PW91 predicts that ordered Ca₀.₅Sr₀.₅F₂ [R-3m] has an E_f of -3.95 eV atom⁻¹. DFT-PBEsol predicts that 3C-germanium carbide has a calculated lowest direct band-gap energy E_dir of 3.386 eV. DFT (LDA) predicts that PbCdTe₂ [P-6m2] (at a pressure of 1.5 GPa) has a mean density of states in a window of roughly ±0.2 eV centred on EF of 0.401 states/eV per atom. PBE+U predicts that MgV₂C₄O₁₂ [C2] has an a of 8.789 Å, a lattice constant b of 8.623 Å, a cell length c of 5.874 Å and a β (conventional cell) of 109.7 deg. MS2 gives ordered Mg₀.₅Hg₀.₅Se₀.₅Te₀.₅ [Pmm2] an effective mass of electrons of 0.10 m0. rev-vdW-DF2 gives ordered SnS₀.₅Se₀.₅ [Pmn2₁] (+0.5% [001] uniaxial strain) a longest S–neighbour distance in the first coordination sphere of 2.710 Å and a ⟨ε⊥⟩ of -0.169 %. AM05 predicts that Ge2SeTe [R-3m] has a calculated bandgap energy of 0.17 eV. RPBE predicts that In₂GaPAs₂ [P3m1] has a mean atomic volume of 28.0 Å^3/atom. PET-OMat-S (machine-learned potential) gives TiTa8AlC6 [P-6m2] (-1% uniaxial strain along [11-20]) a strain energy of 1.338 meV/atom and a uniaxial stress (+ tensile, − compressive) of -3.375 GPa. optB88-vdW gives CoCuNi [P3m1] (with the lattice vectors of CoPdNi) a mean density of states in a window of roughly ±0.2 eV centred on EF of 1.222 states/eV per atom, a Fermi velocity averaged over the Fermi surface of 2.664 10⁵ m/s, a spin polarization near EF of -71.65 % and a largest single-site spin moment (m_max) of 1.669 Bohr magnetons. MACE-MPA-0 (machine-learned potential) gives FeCoSi₄ [R-3m] a mean atomic volume of 13.0 Å^3/atom. PET-MAD-S 1.6 (machine-learned potential) predicts that Cs₂AgYCl₆ [P4/mmm] has a C44 of 7.20 GPa, a Poisson's ratio (Voigt–Reuss–Hill average) of 0.279, a longitudinal acoustic velocity (polycrystalline average) of 3.268 km/s, a transverse sound velocity vt of the polycrystalline aggregate of 1.809 km/s and a Debye temperature from elastic constants of 189.1 K. DFT-PBE predicts that Ag₃CdNiSe₄ [P-43m] (-0.5% [001] uniaxial strain) has a net spin moment of 0.12 μ_B/atom. DFT-PBEsol predicts that Mn₃AgN [P-4m2] (+2% biaxial strain parallel to (001)) has a mean atomic volume of 11.9 Å^3/atom. In the lab, unstrained Mn3AgN (Pm-3m) shows a volume of 12.99 Å³/atom (diffraction). rigid-ion Morse (force field) gives ordered Sn₀.₂₅Si₀.₂₅Ge₀.₅O₂ [P2/m] a mean atomic volume of 9.7 Å^3/atom. rev-vdW-DF2 gives MgPb3O4 [I4mm] (remark: doubtful) a hole effective mass (harmonic mean over directions) of 2.999 m0. DFT-PBEsol predicts that ordered Fe₂As₀.₅P₀.₅ [P4mm] (+1.2% biaxial strain parallel to (001)) has a mean atomic volume of 11.7 Å^3/atom. DFT-PBEsol predicts that BaCuSnSe₄ [I4mm] has a mean atomic volume of 26.8 Å^3/atom. PET-OMat-S+D3(BJ) (machine-learned potential) gives cadmium(II) chloride (CdCl₂) [R-3m] (+0.75% biaxial strain parallel to (0001)) a mean atomic volume of 25.4 Å^3/atom. As measured, unstrained CdCl2 (R-3m) has a volume of 24.94 Å³/atom (diffraction). DFT (LDA) predicts that SiO2 [P6222] (+3% biaxial strain in the (11-20) plane) (remark: doubtful) has a hole effective mass (harmonic mean over directions) of 2.351 m0. PBE+D3(BJ) predicts that ScSbSe₂Te [R3m] (+2.25% [1-100] uniaxial strain) has a calculated lowest direct band-gap energy E_dir of 0.601 eV. HSE06@PBE gives Ga₃B₃N₅As [Cm] (+0.8% [100] uniaxial strain) a calculated bandgap energy of 1.47 eV. MACE-MPA-0 (machine-learned potential) predicts that HfTiTe4 [Cmmm] has an E_f of -0.64 eV atom⁻¹. DFT-PBEsol predicts that SnAlGe₂ [Pmm2] has an E_f of 0.15 eV atom⁻¹.